Computed values

DFT (r2SCAN) predicts that MgO<sub>48</sub>Si<sub>24</sub> (#1) (spin-paired calculation) has a density of 2.52 g/cm³ and a cohesive energy of 6.37 eV/atom.
DFT (r2SCAN) predicts that ScRh<sub>7</sub> intermetallic (#225) has a resistivity at 300 K of a square wire 8 nm wide in r2SCAN of 16.6 μΩ cm.
DFT (r2SCAN) gives the (01-12) facet of Ni<sub>2</sub>In<sub>3</sub> intermetallic (#164) (spin-paired calculation) a work function of 4.56 eV.
a fit to the RPA's screening (on r²SCAN's bands) gives AlO<sub>4</sub>RbSi (#33) an inverse range of the screening of 1.36 Å⁻¹.
r²SCAN0 gives Sr<sub>24</sub>Hf<sub>5</sub>TiO<sub>36</sub> (strontium hafnium titanium oxide) (#147) a volume of 15.3 Å³ per atom.
When CuAlSe2 (I-42d) is measured, the band gap is 2.74 eV (single crystal, 77 K, photoreflectance A exciton). hybrid DFT (HSE06) predicts that chalcopyrite CuAlSe2 (I-42d) has a theoretical band gap of 2.30 eV.
DFT (r2SCAN) predicts that a neutral Zn vacancy in PrPt<sub>2</sub>Zn<sub>4</sub> intermetallic (#136) (remark: 4f moments left out) has a change of the net moment by a vacancy of 0.00 μB.
DFT (r2SCAN) gives Cu3TaSe3S (R3m) a formation energy of -0.63 eV per atom.
r²SCAN+rVV10 predicts that In<sub>2</sub>Ta<sub>2</sub>NbS<sub>6</sub> (indium tantalum niobium sulfide) (#155) has a formation energy of -1.09 eV per atom.
r²SCAN+rVV10 gives CuCdVO<sub>4</sub> (copper cadmium vanadium oxide) (#63) a shear modulus of 36 GPa and a Young's modulus of 99 GPa.
evGW0 from r²SCAN predicts that AgHg2GaTe4 (I-42m) has a least direct gap by evGW0 of 0.48 eV.
As measured, Ca5Ga2N4 (phase not stated) has a density of 3.42 g/cm³ (orthorhombic, X-ray density). DFT-PBEsol predicts that Ca<sub>5</sub>Ga<sub>2</sub>N<sub>4</sub> (calcium gallium nitride) (#64) has a density of 3.50 g/cm³, an energy above competing phases of -19 meV/atom and a states at Fermi level of 0.20 per eV per atom.
DFT (r2SCAN) gives FeIr5 (C2/m) a theoretical band gap of 0.00 eV.
r²SCAN0 gives ScMoO4 (C2/m) a volume of 11.2 Å³ per atom.
DFT (r2SCAN) gives Na<sub>3</sub>Au<sub>2</sub>Sn intermetallic (#42) a bulk modulus of 36 GPa.
DFT (r2SCAN) gives B<sub>24</sub>O<sub>48</sub>PdSc<sub>7</sub> (#1) a shear modulus of 27 GPa and a Young's modulus of 68 GPa.
DFT (r2SCAN) predicts that a dilute La solute in HfGe (Pnma) has a heat of solution of La of -0.35 eV, a heat of solution of La at saturation of 1.97 eV and a change of volume by one atom of La of 16.6 Å³.
DFT (r2SCAN) predicts that B<sub>2</sub>FGdO<sub>4</sub> (#14) has a shear modulus of 91 GPa and a Young's modulus of 231 GPa.
vdW-DF3-opt2 predicts that Ca<sub>4</sub>S<sub>3</sub> (calcium sulfide) (#166) has a depth of a free layer's highest filled level below the vacuum's of 3.84 eV, a step in the vacuum level across a free layer of 0.00 eV, a theoretical excess of a free layer's band gap over the crystal's of 0.00 eV, a net moment of a free layer of 0 μB per nm² and an exfoliation energy of 89.8 meV/Å².
DFT (r2SCAN) gives a neutral S vacancy in Ge<sub>2</sub>SSe (#11) (S-rich) a formation energy of 2.47 eV.
In experiments on Bi2S3 (Pnma), the Young's modulus is 41.5 GPa. r²SCAN+rVV10 predicts that stibnite-type Bi<sub>2</sub>S<sub>3</sub> has a shear modulus of 19 GPa and a Young's modulus of 49 GPa.
r²SCAN, against HSE06's band edges predicts that substitutional Cu on the Mg site in Bi<sub>2</sub>Mg<sub>4</sub>O<sub>9</sub> (bismuth magnesium oxide) (#165) has a defect's donor level, below the conduction-band bottom of 0.71 eV and a defect's deepest level, from the nearer band edge of 0.71 eV.
DFT (r2SCAN) predicts that W<sub>31</sub>Zn intermetallic (#225) has a magnetic moment of 0.00 μB per atom.
r²SCAN+rVV10 gives the (110) facet of Sc<sub>2</sub>OsRh intermetallic (#225) a surface energy of 2.40 J/m².